Simulation summary

AlBNAs (space group No. 160) (under biaxial strain of -2.25% in the (10-10) plane) was studied in RPBE+D3 (remark: doubtful: the gap is so narrow that the bands may be crossed or inverted), where its calculated smallest direct gap equals 0.706 eV. SnSi3O8 (space group P3) (+3% biaxial strain in the (0001) plane, other dimensions held) was studied in HSE06@PBE, where its calculated smallest direct gap equals 5.198 eV. Within HSEsol, Sn3Pb2BaO9 (space group No. 123) is found to have a calculated smallest direct gap of 2.692 eV. GaIn2As3 (space group No. 156) (under biaxial strain of +3% in the (0001) plane) was studied in HSE06 (remark: doubtful: the step to a band edge, which was taken from another method's bands, may not hold here), where its calculated smallest direct gap equals 0.432 eV. Within HSE06, PbSe (space group No. 63) is found to have a calculated smallest direct gap of 1.271 eV. Measurements on PbSe (rocksalt, Fm-3m) find a smallest direct gap of 0.29 eV (300 K). Within PBE0@PBE, WNa3N3 (space group No. 9) ((010) plane strained biaxially by +1.5%, remaining dimensions unchanged) is found to have a calculated smallest direct gap of 3.429 eV. cubic TiBaO3 (under biaxial strain of -3% in the (110) plane) was studied in PBEsol, where its calculated smallest direct gap equals 1.702 eV. When unstrained TiBaO3 (Pm-3m) is measured, the band gap is 3.41 eV (thermal gap from high-temperature equilibrium conductivity (above 600 C), conductivity minimum vs PO2). GaIn2N3 (space group No. 164) (under biaxial strain of +0.75% in the (10-10) plane) was studied in PBE0@PBE, where its calculated smallest direct gap equals 2.338 eV. Ca2ZrSnO6 (space group P4/mmm) (at 8 GPa) was studied in LDA, where its calculated smallest direct gap equals 3.663 eV. ZnSe (under biaxial strain of +1% in the (111) plane) was studied in GW (G0W0 from LDA), where its calculated smallest direct gap equals 1.696 eV. In experiments on unstrained ZnSe (F-43m), the band gap is 2.7 eV (bulk). Within HSE06@PBE, Si2N2O (space group No. 36) (under biaxial strain of +1% in the (001) plane) is found to have a calculated smallest direct gap of 6.363 eV. Within PBE+D3, Cd2SeTe (space group No. 156) ((0001) plane strained biaxially by +1.6%, remaining dimensions unchanged) is found to have a calculated smallest direct gap of 0.182 eV. AlIn7N8 (space group No. 111) was studied in SCAN, where its calculated smallest direct gap equals 0.250 eV. Within PBE, NbNaS3 (space group No. 161) is found to have a calculated smallest direct gap of 1.048 eV. Li3OBr (space group No. 221) (with the lattice vectors of Li3OCl) was studied in HSE06@PBE, where its calculated smallest direct gap equals 6.097 eV. Al2SeS (space group P-6m2) was studied in HSE06@PBE, where its calculated smallest direct gap equals 3.109 eV. SrTiO3 (space group Amm2) was studied in PBE, where its calculated smallest direct gap equals 2.581 eV. Measurements on SrTiO3 (cubic perovskite, Pm-3m) find a smallest direct gap of 3.75 eV (Γ-Γ). SrCsF3 (space group No. 221) was studied in GW (G0W0 from PBE), where its calculated smallest direct gap equals 9.476 eV. AlIn3B2N6 (space group No. 8) was studied in PBEsol, where its calculated smallest direct gap equals 0.665 eV. Bi2LiNaO6 (space group No. 155) was studied in HSE06@PBE, where its calculated smallest direct gap equals 1.499 eV. ZnTe (space group F-43m) (+3% biaxial strain in the (001) plane, other dimensions held) was studied in GW (G0W0 from PBEsol), where its calculated smallest direct gap equals 1.817 eV. Measurements on unstrained ZnTe (cubic, F-43m) find a band gap of 2.26 eV (300 K). Within LDA, Al3In2P4As (space group No. 160) is found to have a calculated smallest direct gap of 1.379 eV. wurtzite GaP (-2.4% uniaxial deformation along [0001]) was studied in BLYP+D3, where its calculated smallest direct gap equals 1.060 eV. Experiment gives GaP (wurtzite, P63mc) a band gap of 2.13 eV (nanostructure, 4 K). Within HSEsol, Zn3InAlO6 (space group R3m) (+1% biaxial strain in the (0001) plane, other dimensions held) is found to have a calculated smallest direct gap of 2.921 eV.